With optB86b-vdW, we obtain for Nb8Ag in I4/mmm (+1% biaxial strain in the (001) plane) a density of states within about 0.2 eV of the Fermi energy of 1.006 states/eV per atom. With DFT-LDA, we obtain for Mn₂PtW in #123 (+1.6% uniaxial strain along [110]) a mean atomic volume of 13 Å3/atom. With GGA-PBEsol, we obtain for α-Ti in #194 a product of resistivity and electron mean free path along the c direction of 9.872 10⁻¹⁶ Ω m². With PET-MAD-S 1.6 (machine-learned potential), we obtain for MoPdTa₂ in #123 a lowest zone-centre optic mode frequency (negative when imaginary) of 101.7 cm-1. Calculations on ordered Ti₀.₅Zr₀.₅Ni in #38 with vdW-DF-cx yield a theoretical energy gap of 0.0 eV. With rVV10, we obtain for ordered Hf₀.₂Ti₀.₈S₀.₆Se₁.₄ in #156 a bulk elastic modulus of 37 GPa. With r²SCAN, we obtain for SrMgGa2Al in I-4m2 a formation energy per atom of -0.4 eV per atom. Calculations on AlHfInNb in #99 with TM yield a formation energy per atom of -0.2 eV per atom. Calculations on BaSrFe2S6 in Fm-3m with r²SCAN (remark: doubtful) yield a vL (polycrystal) of 4.906 km/s, a transverse wave speed cT in a polycrystalline solid of 2.518 km/s and an elastic-constant Debye temperature TD of 304.9 K. With GGA-PBEsol, we obtain for Ag2CdGeSeS3 in Cm (remark: doubtful: the gap is so narrow that the bands may be inverted) a hole conductivity effective mass (directional harmonic mean) of 0.168 m₀. With GGA-PBEsol, we obtain for Al₅Ta₃ in #65 a formation energy per atom of -0.2 eV per atom. Calculations on Ir₂Ru in #63 with r²SCAN yield a density of states within about 0.4 eV of the Fermi energy of 1.005 states/eV per atom, a direction-averaged Drude plasma frequency of 7.989 eV and a direction-averaged resistivity scaling figure of merit (ρ0λ) of 4.704 10⁻¹⁶ Ω m². Calculations on 3R-S₂W in #160 (+1% uniaxial strain along [11-20], other dimensions held) with PET-OMat-S+D3(BJ) (machine-learned potential) yield an elastic strain energy of 1.190 meV atom⁻¹ and a uniaxial stress σ (positive in tension) of 2.184 GPa. With GGA-PBEsol, we obtain for In₂O₅Sr₂ in #123 a formation energy per atom of -2.1 eV per atom. With DFT-LDA, we obtain for RuTaTiW in #216 (on the lattice of TaWMoRu) (remark: without LO-TO splitting) a maximum zone-center phonon frequency (no LO-TO splitting) of 287 cm-1. Calculations on K2GeCl6 in I4/m with r²SCAN+D3(BJ)-ATM yield a static relative permittivity of 7. With optB88-vdW, we obtain for BiBr₅IInRb₂ in #1 (on the lattice of K2InBiIBr5) a theoretical direct band gap of 0.982 eV. Calculations on ordered Cd₀.₅Zn₀.₅S₀.₂₅Te₀.₇₅ in #156 with GGA-PBEsol (remark: without LO-TO splitting) yield a maximum zone-center phonon frequency (no LO-TO splitting) of 277 cm-1. Calculations on Co₅IrTa₂ in #38 with r²SCAN+rVV10 yield a density of states within about 0.2 eV of the Fermi energy of 0.745 states/eV per atom. Calculations on CdHgSe₃Zn in #8 with PET-OMat-S (machine-learned potential) yield a bulk elastic modulus of 46 GPa. Calculations on ordered In₀.₅Ga₀.₅S₀.₅Se₀.₅ in #186 with vdW-DF yield an elastic stiffness coefficient c33 of 24.06 GPa, an elastic stiffness coefficient c44 of 4.17 GPa and a Poisson's ratio from the Hill-averaged bulk and shear moduli of 0.286. Calculations on ordered Sn₀.₂₅Si₀.₁₂₅Ge₀.₆₂₅ in #8 with GGA-PBEsol yield a formation energy per atom of 0.1 eV per atom. Calculations on SrMgO2 in I41/amd with GGA-PBEsol yield a mean atomic volume of 13 Å3/atom. Calculations on MgZnO2 in I41/amd (-2.25% biaxial strain in the (001) plane, other dimensions held) with GW (G0W0 from r²SCAN) yield a theoretical direct band gap of 5.629 eV. In experiments on MgZnO2 (alloy, P63mc), the band gap is 4.5 eV (film).